Within PBE, MgPbSe2 [R3m] is found to have an E_form of -0.78 eV per atom.
Within r2SCAN, half-Heusler hafnium nickel tin is found to have a conduction-band effective mass of 0.53 m₀.
Within PBEsol, Nb3TiO8 [P2/m] (uniaxial strain ε = +0.75% along [001]) is found to have a V/N of 11.3 Å³/atom.
Ba3In2O3S3 [Imm2] was studied in PBE+D3, where its E_form equals -1.90 eV per atom.
Fe2CoPt2Ir3 [Pmm2] was studied in PW91, where its calculated band gap equals 0.00 eV.
Within PBEsol, Hf3Ta2Se8Te2 [P3m1] is found to have a DOS within ~0.4 eV of EF of 0.376 states/eV per atom.
Within PBEsol, MnFeCoNi5 [Pmm2] (+3.6% biaxial strain in the (001) plane) is found to have a V/N of 11.0 Å³/atom.
Fe2Pt3Pd3 [P4mm] was studied in PET-OMat-S (machine-learned potential), where its elastic constant C44 equals 101.1 GPa, its Poisson's ratio (Voigt–Reuss–Hill average) equals 0.312, its polycrystalline longitudinal sound velocity equals 4.351 km/s, its polycrystalline shear wave velocity equals 2.272 km/s and its θD^el equals 308.3 K.
Within PET-OMAD-S (machine-learned potential), ordered Si0.5Sn0.5 [P-6m2] is found to have an E_form of 0.13 eV per atom.
ordered AlP0.6As0.4 [Imm2] was studied in r2SCAN (remark: doubtful), where its conduction-band effective mass equals 0.32 m₀.
Within PBE, Ba2SrTi3O9 [P-3m1] (remark: doubtful) is found to have a harmonic mean of the directional hole effective masses of 1.151 m₀.
Within PBE, pentaniobium trisilicide [I4/mcm] is found to have a DOS within ~0.4 eV of EF of 0.427 states/eV per atom.
Within PW91, YPbPS [P4/mmm] ((001) in-plane biaxial strain of -3%) is found to have a strain energy per atom of 30.06 meV atom⁻¹ and an avg. in-plane stress (+ = tension) of -6.918 GPa.
MgSnO2 [P4mm] (under 4 GPa pressure) was studied in PBE+D3, where its V/N equals 15.6 Å³/atom.
SnZnTe2 [Cm] was studied in PBEsol, where its V/N equals 27.5 Å³/atom.
Within PBE, CoNiGeSi [Pmc2_1] ((100) in-plane biaxial strain of -0.75%) is found to have a length of lattice vector a of 3.306 Å, a cell parameter along the b axis of 5.862 Å, a c-axis lattice parameter of 5.245 Å, a crystal density of 7.135 g/cm^3, a mean nearest-neighbour (NN) spacing of 2.304 Å and a shortest Si–X distance (X in the first shell) of 2.289 Å.
Zr3AlC2 [P6_3/mmc] (in the Nb3AlC2 lattice) was studied in revPBE, where its DOS within ~0.4 eV of EF equals 0.362 states/eV per atom.
Within PBE, LiFeF4 [I4_1/amd] (under 7.5 GPa pressure) (remark: not the ground state) is found to have a length of lattice vector a of 6.218 Å, a c-axis lattice parameter of 6.538 Å, a crystal density of 3.647 g/cm^3, a mean nearest-neighbour (NN) spacing of 1.795 Å, a shortest F–X distance (X in the first shell) of 1.774 Å and a maximum first-shell bond length around fluorine of 1.900 Å.
LaIr5 [P6/mmm] was studied in revTPSS, where its E_form equals -0.19 eV per atom.
Within PET-OMat-S (machine-learned potential), ordered W0.6Mo0.4 [C2/m] ((001) in-plane biaxial strain of -0.8%) is found to have a strain energy per atom of 3.320 meV atom⁻¹ and an avg. in-plane stress (+ = tension) of -4.185 GPa.
scacchite (MnCl2) [R-3m] was studied in mBJ (remark: not the ground state), where its net magnetization equals 1.67 μ_B/atom.
Mg3Ag13 [P4mm] was studied in PET-OMAD-S (machine-learned potential), where its V/N equals 16.8 Å³/atom.
wurtzite CdSe [P63mc] (-0.75% biaxial strain in the (0001) plane) was studied in vdW-DF-C09 (remark: without LO-TO splitting), where its highest phonon wavenumber at q = 0 (without LO–TO splitting) equals 197 cm-1.
β-H2CdO2 ((0001) in-plane biaxial strain of -1%) was studied in MACE-MPA-0+D3(BJ) (machine-learned potential), where its V/N equals 10.0 Å³/atom. Experiment gives unstrained H2CdO2 (Cm) a volume of 9.85 Å³/atom (diffraction).